First-principles data

We ran rev-vdW-DF2 on bcc selenium hexafluoride and found that its theoretical Eg is 3.72 eV. When VC2 (P6/mmm, no. 191) (lattice parameters set to VB2 values) is calculated with DFT (r2SCAN), the theoretical Eg is 0.00 eV. When Lu2TeH4 (R-3m, no. 166) is calculated with DFT (PBEsol), the K0 is 86 GPa. We ran vdW-DF3-opt1 on Ti2NSb (R3m, no. 160) and found that its mean density of states in a window of roughly ±0.2 eV centred on EF is 0.508 states/eV per atom and its average Fermi velocity is 4.511 10⁵ m/s. When CaAu2AgZn2 (P-3m1) (-3% biaxial strain in the (0001) plane) is calculated with DFT (PBEsol) (remark: without LO-TO splitting), the highest Γ-point phonon frequency is 211 1/cm. In experiments on InCl (P213), the volume is 29.56 Å³/atom (diffraction). When InCl (indium(I) chloride) (Cmcm, no. 63) is calculated with TM (remark: doubtful: it relaxed to a cell whose proportions differ from the given one's by over 8%), the volume per atom is 27.2 A^3/atom. We ran DFT (r2SCAN) on Sc2CoIn (P4/mmm) (-1.5% biaxial strain in the (100) plane, other dimensions held) and found that its average nearest-neighbor distance is 2.819 Å, its d_min(Sc–first shell) is 2.740 Å and its maximum distance from Sc to its first-shell neighbors is 3.278 Å. We ran DFT (PBEsol) on W2RuPt (P4/mmm, no. 123) and found that its volume per atom is 14.8 A^3/atom. When CoRu3Sn8 (P422, no. 89) is calculated with DFT (r2SCAN), the crystal density is 9.444 g/cm³, the average nearest-neighbor distance is 2.762 Å, the cell parameter a is 6.384 Å, the c is 5.660 Å and the avg. NN distance at the Ru site (10 neighbors) is 2.791 Å. We ran evGW0@PBEsol on Si2N2O (disilicon dinitride oxide) (Cmc21, no. 36) (+1.6% (100) biaxial strain) and found that its theoretical smallest valence-to-conduction band gap at the same k-point is 7.047 eV. We ran hybrid DFT (HSE06) on CdGa2Se2 (R-3m, no. 166) and found that its average electron effective mass is 0.16 m0. When As3P (P-3m1, no. 164) is calculated with optPBE-vdW, the volume per atom is 25.8 A^3/atom. When Sn2Pb3Se6 (C2, no. 5) (lattice parameters set to Sn2Ge3Se6 values) is calculated with DFT (PBEsol), the mean density of states in a window of roughly ±0.4 eV centred on EF is 0.351 states/eV per atom. We ran DFT (PBEsol) on Nb2Pt (I4/mcm, no. 140) and found that its bulk resistivity at room temperature is 59.1 uOhm cm. When LaZn2Al2 (P4/mmm) is calculated with optPBE-vdW, the E_f is -0.44 eV/atom. We ran optB86b-vdW on FeB-type titanium monosilicide (-0.5% (001) biaxial strain) and found that its volume per atom is 14.7 A^3/atom. We ran hybrid DFT (HSE06) on RuIrNiAl3 (P3m1, no. 156) (lattice parameters set to RuCoNiAl3 values) and found that its mean density of states in a window of roughly ±0.2 eV centred on EF is 0.275 states/eV per atom. We ran rVV10 on Sn2CuO2Cl2 (C2/m, no. 12) and found that its mean density of states in a window of roughly ±0.2 eV centred on EF is 0.313 states/eV per atom, its degree of spin polarisation around EF is -51.55 % and its maximum spin magnetic moment on a single atom is 0.499 μB. When AuAsS2 (Pm) is calculated with rev-vdW-DF2, the Hill-averaged shear modulus GH is 11.81 GPa, the VRH Young's modulus is 30.49 GPa and the isotropic Poisson ratio (VRH) is 0.291. We ran MACE-MPA-0 (machine-learned potential) on Y2Zn4Al3Ga (C222) and found that its Hill-averaged shear modulus GH is 49.90 GPa, its VRH Young's modulus is 125.5 GPa, its maximum zone-centre phonon frequency ω_max of the modelled cell is 285.9 1/cm, its YZn2Ga2–YZn2Al2 mixing energy (I4/mmm endmembers as reference) is 0.270 meV atom⁻¹, its isotropic Poisson ratio (VRH) is 0.258 and its vL (polycrystal) is 5.381 km/s. We ran TM on In4GaN5 (R3m) and found that its E_f is -0.04 eV/atom. We ran HISS on W3MoRu2 (Cmmm, no. 65) (remark: without LO-TO splitting) and found that its highest Γ-point phonon frequency is 274 1/cm. We ran PBEsol+DMFT on CdI2-type vanadium ditelluride (+6.75% [1-100]/[11-20] shear strain) and found that its long-time d-shell moment in the paramagnet (maximum over sites) is 1.173 μB, its maximum instantaneous local moment of a d shell is 2.174 μB and its quasiparticle mass enhancement factor m*/mb is 2.216. We ran DFT-LDA on HfS2BrCl (P1, no. 1) and found that its average electron effective mass is 2.37 m0. When Hf2ZrTiSe8 (C2/m, no. 12) is calculated with DFT (r2SCAN) (remark: doubtful), the average electron effective mass is 0.54 m0. We ran MS1 on Rb3Au2I (Immm, no. 71) and found that its theoretical Eg is 3.19 eV. We ran hybrid DFT (HSE06) on LaPb2 (I41/amd, no. 141) and found that its theoretical Eg is 0.00 eV. We ran Stillinger-Weber (force field) on CdHg2Te2Se (Cmc21, no. 36) and found that its volume per atom is 31.7 A^3/atom. When AgHg2InTeSe3 (Cm) is calculated with MS0, the AgHg2InSe4–AgHg2InTe4 mixing energy (I-42m endmembers as reference) is 5.037 meV atom⁻¹. We ran WC on K3Ag2AuF6 (C2/m, no. 12) (remark: doubtful: it includes the strain energy of another functional's geometry) and found that its E_f is -1.72 eV/atom. When Ba2Ga (I4/mmm, no. 139) is calculated with hybrid DFT (HSE06), the wavenumber of the lowest-lying optical phonon at the Brillouin zone centre (negative if imaginary) is 58.82 1/cm. When Fr6O2IBr (P-6m2, no. 187) is calculated with AM05, the volume per atom is 43.1 A^3/atom.